First-principles data

crystal & symmetry & case & theory & remark & theoretical band gap [eV] & lab value \\
\hline
Ni2O4PdPt & No. 12 & +1.2% biaxial strain in the (100) plane & LDA & - & 0.00 & - \\
BaCaO6Ti2 & No. 123 & +3.6% shear strain between [110] and [001] & HSE06 & - & 3.26 & - \\
Mo3S5TaTe3 & No. 6 & - & PBE+D3(BJ) & - & 0.00 & - \\
alpha-O4Sr2V & - & +1.5% biaxial strain in the (110) plane & optB86b-vdW & - & 0.00 & O4Sr2V (I4/mmm): band gap = 0.2 eV (film, optical conductivity) \\
γ′-AlCu3 & - & -2% biaxial strain in the (001) plane & LDA & - & 0.00 & - \\
Hg5S3Se2 & No. 160 & +1% biaxial strain in the (0001) plane & PW91 & - & 0.00 & - \\
BCTa4 & No. 124 & - & r2SCAN & - & 0.00 & - \\
HfS4Zr & No. 10 & +1% biaxial strain in the (100) plane & PBE0@PBE & - & 2.35 & - \\
manganese distannide (MnSn2) & No. 140 & -2.25% biaxial strain in the (100) plane & PBEsol & - & 0.00 & - \\
Mo2S2Sb & No. 11 & - & PBE & - & 0.00 & - \\
TiCl3 & P-31m & - & PBE+D3(BJ) & - & 0.00 & - \\
In2GaYN4 & Pm & at 3 GPa & HSE06@PBE & - & 1.74 & - \\
GeSb2Se4 & - & 2D sheet & PBEsol & doubtful: the gap is so narrow that the bands may be crossed or inverted & 0.04 & - \\
BIr3Li3Zr2 & No. 160 & - & LDA & - & 0.00 & - \\
Al3Ga3In2N8 & No. 6 & -1.5% biaxial strain in the (001) plane & HSE06@PBE & - & 2.21 & - \\
CdAl4O7 & C2/c & +2.4% uniaxial strain along [100] & r2SCAN & - & 3.78 & - \\
CdMnTe2 & No. 160 & - & r2SCAN & not the ground state & 0.99 & CdMnTe2 (alloy, F-43m): band gap = 2.2 eV (293 K, optical absorption edge) \\
AsBInP & No. 156 & +1.6% biaxial strain in the (10-10) plane, other dimensions held & r2SCAN & - & 0.00 & - \\
CuSi2 & No. 140 & - & optB86b-vdW & - & 0.00 & - \\
Cd3ZnSe4 & Cm & - & HSE06@PBE & - & 1.56 & - \\
MoS4W & No. 187 & - & HSE06@PBE & - & 1.40 & MoS4W (alloy, P63/mmc): band gap = 1.4 eV (photoluminescence at ambient conditions) \\
P4TlY3Zn & No. 215 & -0.8% biaxial strain in the (001) plane & WC & - & 0.83 & - \\
CuScO2 & R-3m & on the lattice of CuInO2 & HSE06 & - & 3.73 & unstrained CuScO2 (3-layer polytype, R-3m): optical gap = 3.88 eV (powder, UV-vis absorption spectra) \\
Ag2GaTe4V & No. 82 & +1% uniaxial strain along [001] & LDA & - & 0.00 & - \\
Hg3Bi2S2Cl8 & C2/m & -3% biaxial strain in the (001) plane & r2SCAN+D3(BJ) & - & 3.51 & unstrained Hg3Bi2S2Cl8 (C2/m): optical gap = 3.26 eV (at an unstated temperature, by optical measurement) \\
N4Sc3Ti & No. 221 & - & LDA & - & 0.00 & - \\
HfS2Se6Sn3 & - & 2D sheet, +1.5% biaxial strain in its plane & PBE0@PBE & - & 1.69 & - \\
alpha-tungstic oxide & No. 129 & -3% biaxial strain in the (001) plane & GW (G₀W₀@PBE) & - & 1.25 & unstrained WO3 (P21/c): band gap = 2.7 eV (indirect) \\
CdGa2Bi2 & Cmmm & - & r2SCAN+rVV10 & - & 0.00 & - \\
Cs2LiGaH4F2 & C2/m & - & WC & - & 2.37 & - \\
CuLa2PdSb4 & No. 115 & -3% biaxial strain in the (001) plane & PBEsol & - & 0.00 & - \\
Sn2PtS5Se & P3m1 & - & HSE06 & - & 1.27 & - \\